Experimentally, the (111) surface of W (Im-3m) has a work function of 4.47 eV ((111) face). Calculations on a (111)-oriented surface of W (Im-3m, cubic) (3.6 Å thick film) with PBEsol yield an E_vac − E_F of 4.32 eV.
Calculations on a 2D sheet of Ge2SSe (Pmc2_1, orthorhombic) (1L) with rev-vdW-DF2 yield an energy of cleavage of 0.50 J m-2.
Calculations on N3NbTaV (P-6, hexagonal) with PBEsol (remark: doubtful) yield a density of states within about 0.4 eV of the Fermi energy of 0.205 states/eV per atom.
Calculations on CCdSeZr (P3m1, trigonal) with PBE yield a unit-cell edge length a of 4.033 angstrom and a unit cell dimension c of 6.618 angstrom.
With PBEsol, we obtain for CuPt-ordered AlAs2Ga (R3m, rhombohedral) a unit-cell edge length a of 4.008 angstrom and a unit cell dimension c of 19.63 angstrom.
Calculations on a 2D sheet of CdI2-type HfSe2 (2-layer) with LDA yield an IP of 5.67 eV.
Calculations on In substituting for Au in NaAu2 (Fd-3m) (1 in 16) with PET-MAD-S 1.6 (machine-learned potential) yield a substitutional energy of 0.02 eV.
When As2Se3 (amorphous) is measured, the optical gap is 1.77 eV. Calculations on As2Se3 (C2/m) with HSE06 yield a calculated bandgap energy of 0.91 eV.